DFT results

At the GGA-PBE level, Ag3Cd (P63/mmc) (ε_[0001] = +1.5%, uniaxial) shows a volume of 18.4 Å³/atom. According to MACE-MPA-0 (machine-learned potential), MoWO5 (I4mm) has a volume of 18.9 Å³/atom. At the MACE-MPA-0 (machine-learned potential) level, Fe3CoB4 (Imm2) shows a volume of 7.8 Å³/atom. Measurements on AlPO4 (I-4) find a volume of 12.94 Å³/atom (diffraction). At the r2SCAN meta-GGA level, AlPO4 (I-4) shows a volume of 15.4 Å³/atom. In experiments on SrSi2 (P4132), the volume is 23.04 Å³/atom (diffraction). At the GGA-PBEsol level, SrSi2 (P4132) shows a volume of 22.9 Å³/atom. At the GGA-PBE level, NbMn2 (P63/mmc) shows a volume of 13.2 Å³/atom. As measured, AlN (P63mc) has a volume of 10.43 Å³/atom (diffraction). According to r2SCAN+D3(BJ), AlN has a volume of 10.4 Å³/atom. At the GGA-PBEsol level, Fe3Co (P4/mmm) shows a volume of 11.0 Å³/atom. According to DFT-LDA, layered perovskite Sr2MoO4 (external pressure of 6 GPa) has a volume of 13.0 Å³/atom. At the GGA-PBE level, In2GaP3 (Cmc21) shows a volume of 24.4 Å³/atom. According to rSCAN, half-Heusler TiNiGe (F-43m) has a volume of 14.7 Å³/atom. At the GGA-PBEsol level, ScSbGe2Te2 (P4mm) (-0.5% biaxial strain in the (001) plane) shows a volume of 23.0 Å³/atom. At the GGA-PBEsol level, MnIr3 (Cmcm) (+1% isotropic strain within the (001) plane) shows a volume of 13.6 Å³/atom. According to Stillinger-Weber (force field), ordered Hg0.5Zn0.5Te (R3m) (-1.2% isotropic strain within the (0001) plane) has a volume of 30.5 Å³/atom. At the PET-OMat-S (machine-learned potential) level, TiNb7N8 (P2/m) shows a volume of 10.9 Å³/atom. According to CHGNet 0.3.0 (machine-learned potential), TiGeO4 (Cmmm) (external pressure of 7.5 GPa) has a volume of 9.9 Å³/atom. According to GGA-PBEsol, LiMnSnO4 (Pmc21) (spins antiparallel between neighbouring (001) planes) has a volume of 11.2 Å³/atom. At the GGA-PBEsol level, ordered CoGe0.25Si0.75 (R3) (external pressure of 12 GPa) shows a volume of 10.4 Å³/atom. According to MACE-MPA-0 (machine-learned potential), Hf3ZrO8 (P-4m2) has a volume of 11.4 Å³/atom. According to r2SCAN meta-GGA, BaCaTi2O6 (R3m) has a volume of 12.3 Å³/atom. In experiments on MgO (Fm-3m), the volume is 9.33 Å³/atom (diffraction). According to GGA-PBEsol, MgO (P42/mnm) has a volume of 12.4 Å³/atom. According to GGA-PBE, ordered Hf0.5Ti0.5Si2 (F222) has a volume of 15.2 Å³/atom. At the revPBE level, BaIn4Si3 (P4/mmm) shows a volume of 27.2 Å³/atom. At the PET-OMat-S (machine-learned potential) level, Na2LiCo3O6 (C2/m) (-1.5% isotropic strain within the (001) plane) shows a volume of 9.1 Å³/atom. At the MACE-MPA-0 (machine-learned potential) level, HfVAlC (P-6m2) (P3m1 ordered phase, 0% dissimilar pairs) shows a volume of 14.3 Å³/atom. At the GGA-PBEsol level, ordered Hf0.5Zr0.5N (P3m1) shows a volume of 11.6 Å³/atom. At the PET-OMAD-S+D3(BJ) (machine-learned potential) level, WMo3S6Se2 (Cm) (+1.5% isotropic strain within the (100) plane) shows a volume of 17.3 Å³/atom. When CsAgCl2 (Cmcm) is measured, the volume is 29.84 Å³/atom (diffraction). According to PET-MAD-S 1.6 (machine-learned potential), CsAgCl2 (Cmcm) has a volume of 30.0 Å³/atom. At the GGA-PBEsol level, MoV3O8 (C2/m) shows a volume of 10.0 Å³/atom. At the PET-MAD-S 1.6+D3(BJ) (machine-learned potential) level, 1T-HfSe2 (P-3m1) (-3% isotropic strain within the (0001) plane) shows a volume of 23.8 Å³/atom. In experiments on SiO2 (P3221), the volume is 12.54 Å³/atom (diffraction). According to SevenNet-l3i5 (machine-learned potential), quartz (SiO2) (P3221) has a volume of 13.4 Å³/atom. According to GGA-PBE, ordered Cu2Sb0.5As0.5 (P4mm) (+0.75% isotropic strain within the (001) plane) has a volume of 15.7 Å³/atom.